{"compound": "CuPt-ordered AsGa2P", "method": "DFT (PBEsol)", "calculated band gap [eV]": 1.0, "measured": "AsGa2P (alloy, F-43m): band gap = 2.0 eV (300 K)"}
{"compound": "IK4P", "space_group": "R-3m", "method": "HSE06 hybrid DFT", "calculated band gap [eV]": 0.5}
{"compound": "BaO6PbZr2", "space_group": "P4/mmm", "method": "GW (G0W0@PBE)", "calculated band gap [eV]": 3.9}
{"compound": "B6N5P", "space_group": "Cm", "system": "under biaxial strain of +2.4% in the (001) plane, other dimensions fixed", "method": "DFT (PBE)", "calculated band gap [eV]": 1.9}
{"compound": "β-gallium sesquioxide", "space_group": "C2/m", "method": "PBE+D3(BJ)", "calculated band gap [eV]": 2.0, "measured": "band gap = 4.85 eV (300 K)"}
{"compound": "B1 sodium hydride", "method": "HSE06@PBE", "calculated band gap [eV]": 4.9}
{"compound": "STe3Zn4", "space_group": "P-43m", "method": "HSE06@PBE", "calculated band gap [eV]": 2.0}
{"compound": "BaK2Si4", "space_group": "Ima2", "system": "+1.5% biaxial strain parallel to (001)", "method": "GLLB-SC", "calculated band gap [eV]": 2.4}